Computed values

TeMoO<sub>6</sub>, two-dimensional crystal | r²SCAN (remark: doubtful) | mean density of states in a window of roughly ±0.2 eV centred on E<sub>F</sub>: 0.120 states/eV per atom
WS<sub>2</sub> (tungsten disulfide), two-dimensional crystal | HSE | CBM depth below vacuum: 3.6 eV
Ti<sub>2</sub>MoNbRu<sub>4</sub> in Pmmm, orthorhombic, -1.2% isotropic strain within the (100) plane | r²SCAN | calculated bandgap energy: 0.0 eV
BaB2MnO6 in R-3c | PBE+U | volume: 12 Å3/atom
TiNbN<sub>2</sub> in C2/m, monoclinic | GGA-PBEsol | volume: 10 Å3/atom
HfGeZrTiO<sub>8</sub> in I-4, tetragonal, +0.8% isotropic strain within the (001) plane | r²SCAN | volume: 11 Å3/atom
SrAl<sub>2</sub>ZrO<sub>6</sub> in R32, rhombohedral | PW91 (remark: doubtful: it includes the strain energy of another functional's geometry) | ΔE<sub>f</sub>: -3.1 eV per atom
TaNb2C3 in Amm2 | r²SCAN | volume: 12 Å3/atom
TaIrAl2 in I-4m2 | SCAN | density of states at the Fermi level: 0.505 states/eV per atom | mean Fermi velocity ⟨v<sub>F</sub>⟩: 3.826 10⁵ m/s
In2GaSb3 in I-4m2 | MACE-MPA-0 (machine-learned potential) | lowest ω<sub>opt</sub>(Γ) (< 0 if imaginary): 44.83 1/cm
YFe6Ga6 in Immm | DFT-LDA | total magnetic moment per atom: 0.7 Bohr magnetons per atom [observed: YFe6Ga6 (alloy, I4/mmm): saturation moment per atom 0.6615 μB (magnetization)]
SiGe3 in P-4m2 | DFT-LDA | ΔE<sub>f</sub>: 0.0 eV per atom
BaCr<sub>2</sub>Sb<sub>2</sub>O<sub>7</sub> in C2, monoclinic | PBE+U | largest on-site spin moment: 2.850 μB
Na<sub>6</sub>GeTe in P-6m2, hexagonal | LAK | mean density of states in a window of roughly ±0.2 eV centred on E<sub>F</sub>: 0.166 states/eV per atom
InGaSeS in P3m1, at 4 GPa | PBE+D3(BJ) | electron effective mass: 0.12 m0
cubic perovskite strontium titanate, lattice fixed to that of BaTiO<sub>3</sub> | GGA-PBE (remark: without LO-TO splitting) | ω<sub>max</sub>(Γ): 456 1/cm [observed: unstrained SrTiO3 (cubic perovskite, Pm-3m): highest zone-centre phonon 546.1 cm⁻¹ (single crystal, 300 K, FTIR reflectivity)]
Ni2Si3 in P-3m1 | GGA-PBEsol | mean density of states in a window of roughly ±0.2 eV centred on E<sub>F</sub>: 0.450 states/eV per atom
Ga<sub>5</sub>N<sub>2</sub>P<sub>2</sub>As in R3m, rhombohedral, -2% [0001] uniaxial strain | PET-MAD-S 1.6 (machine-learned potential) | volume: 17 Å3/atom
BiSbS<sub>3</sub>, two-dimensional crystal, +3% in-plane biaxial strain | SCAN | directionally averaged hole effective mass (harmonic mean): 1.088 m0 | strain energy: 14.28 meV/atom | mean in-plane 2D stress (positive = tensile): 2.818 N/m
In<sub>4</sub>Al<sub>2</sub>As<sub>5</sub>Sb in Cm, monoclinic | PET-MAD-S 1.6 (machine-learned potential) | ΔE<sub>f</sub>: -0.4 eV per atom
GaAlPSb in R3m, rhombohedral | MACE-MPA-0 (machine-learned potential) | volume: 25 Å3/atom
Ga<sub>2</sub>AlP<sub>3</sub> in I-4m2, tetragonal | GW (G0W0 from PBEsol) | calculated smallest valence-to-conduction band gap at the same k-point: 2.424 eV
ordered MoAs<sub>0.5</sub>P<sub>0.5</sub> in P-6m2, hexagonal | GGA-PBEsol | θ<sub>D</sub> from the mean sound velocity: 529.7 K
GaP (gallium phosphide) in P6<sub>3</sub>mc, hexagonal, lattice fixed to that of InP | HSE03 | calculated bandgap energy: 0.4 eV [observed: unstrained GaP (F-43m): band gap 2.26 eV (300 K)]
Ti<sub>4</sub>Cr<sub>2</sub>CN in P-3m1, trigonal | GGA-PBEsol | ΔE<sub>f</sub>: -0.5 eV per atom
Ag<sub>5</sub>Al<sub>3</sub>Sb<sub>4</sub> in Pmm2, orthorhombic | PET-MAD-S 1.6 (machine-learned potential) | ΔE<sub>f</sub>: 0.2 eV per atom
ZrTe<sub>2</sub> (zirconium ditelluride) in P-3m1, trigonal | GGA-PBEsol (remark: doubtful) | mean Fermi velocity ⟨v<sub>F</sub>⟩: 5.397 10⁵ m/s
Y<sub>3</sub>TaO<sub>7</sub> in C222<sub>1</sub>, orthorhombic, +3% isotropic strain within the (001) plane | GGA-PBEsol | volume: 14 Å3/atom [observed: unstrained Y3TaO7 (C2221): volume 13.17 Å³/atom (diffraction)]
CuFeCl<sub>4</sub> in Cmmm, orthorhombic | revPBE | calculated bandgap energy: 0.0 eV
NaBiS<sub>2</sub> (sodium bismuth sulfide) in I4<sub>1</sub>/amd, tetragonal, +3% isotropic strain within the (001) plane | PET-OMat-S (machine-learned potential) | volume: 25 Å3/atom
beta-indium(III) selenide in R-3m, rhombohedral | r²SCAN+D3(BJ) | mass per unit volume: 6.087 g/cm³ | ⟨d<sub>NN</sub>⟩: 2.704 angstrom | a: 3.960 angstrom | lattice parameter c: 28.12 angstrom | average first-shell bond length around the Se site: 2.795 angstrom [observed: a = 4.025, c = 28.762 Å (α (rhombohedral, R)); In2Se3 (hexagonal): density 5.8 g/cm³ (298 K)]
LiHV<sub>2</sub>O<sub>6</sub> in R3, rhombohedral | GGA-PBEsol | calculated bandgap energy: 2.2 eV